Computed values

Crystal	Space group	System	Theory	Result	expt.
rock-salt yttrium mononitride	-	ε_biax = +1.6% in the (110) plane	r2SCAN meta-GGA	mean atomic volume 15.0 Å³ per atom	unstrained YN (Fm-3m): volume = 14.50 Å³/atom (diffraction)
MnCo2Ge	Fm-3m	+0.8% biaxial strain in the (001) plane	HSE06 hybrid DFT	magnetic moment 1.34 μ_B/atom	unstrained MnCo2Ge (Fm-3m): saturation moment per atom = 1.27 μB (magnetisation measurement)